DFT results

* Bi2AsSe2 (No. 12), at p = 2 GPa: rev-vdW-DF2 volume per atom 26 Å3/atom
* CH6N3O4Re (No. 2): rVV10 volume per atom 10 Å3/atom; vs experiment: volume 10.30 Å³/atom (100 K, diffraction)